Calculated properties

SnSiGe₂O₈ [C2] | MACE-MPA-0 (machine-learned potential) | volume 16.9 Å³ per atom
In₃GaO₆ [R3] | DFT (PBEsol) | volume 11.9 Å³ per atom
Ba₂TaSnO₆ [Fm3̄m] | DFT (PBE) | volume 15.6 Å³ per atom
SrPd₂BiP [Fmm2] | DFT (PBEsol) | volume 21.3 Å³ per atom
PtTe [R3̄m] | rev-vdW-DF2 | volume 23.2 Å³ per atom; vs measured: volume = 22.65 Å³/atom (diffraction)
Bi₂LaFeO₆ [R3] | DFT (PBE) | volume 15.5 Å³ per atom
HfTiTa₂O₈ [I4/mmm] | DFT (PBEsol) | volume 10.1 Å³ per atom
ScPdZn [Cmcm] | DFT (PBEsol) | volume 16.7 Å³ per atom
NiSi [Pmmn] | PET-OMat-S (machine-learned potential) | volume 11.6 Å³ per atom; vs measured: NiSi (Pnma): volume = 12.10 Å³/atom (diffraction)
Sr₂ZrTiO₆ [Fm3̄m] | WC | volume 12.9 Å³ per atom
CoPtSi4 [P4/mmm] | PET-OMat-S (machine-learned potential) | volume 14.4 Å³ per atom
ScInGaAl₂N₅ [Cm] | DFT (PBEsol) | volume 12.2 Å³ per atom
GeSiO4 [Cmmm] | DFT (PBEsol) | volume 8.6 Å³ per atom
cubic perovskite BaTiO₃ | WC | volume 12.6 Å³ per atom; vs measured: volume = 13.61 Å³/atom (diffraction)
2H-WSSe [P6₃mc] | PBE+D3(BJ) | volume 18.6 Å³ per atom
Ge2SiC [Pmn21] | r2SCAN meta-GGA | volume 15.1 Å³ per atom